First-principles data

| compound | space group | system | functional | result | experiment |
|---|---|---|---|---|---|
| intermetallic HfNbSn | I4/mmm | - | r²SCAN+SOC | calculated band-gap energy 0.0 eV | - |
| L12 Ni<sub>3</sub>Fe | Pm-3m | - | PBEsol+SOC | density of states within about 0.4 eV of the Fermi energy 0.913 states/eV per atom; largest atomic spin magnetic moment 2.856 μB; largest orbital moment magnitude on any atom 0.056 μB | ordered moment 2.97 μB (for Fe, neutron diffraction) |
| barium calcium ruthenium selenide Ba<sub>2</sub>CaRuSe<sub>6</sub> | I4/m | - | DFT-r2SCAN | lowest zone-centre optic mode frequency (negative when imaginary) -112.8 cm^-1 | - |
| cesium lithium aluminum chloride Cs<sub>2</sub>LiAlCl<sub>6</sub> | Fm-3m | 1 GPa | TASK | calculated band-gap energy 6.5 eV | - |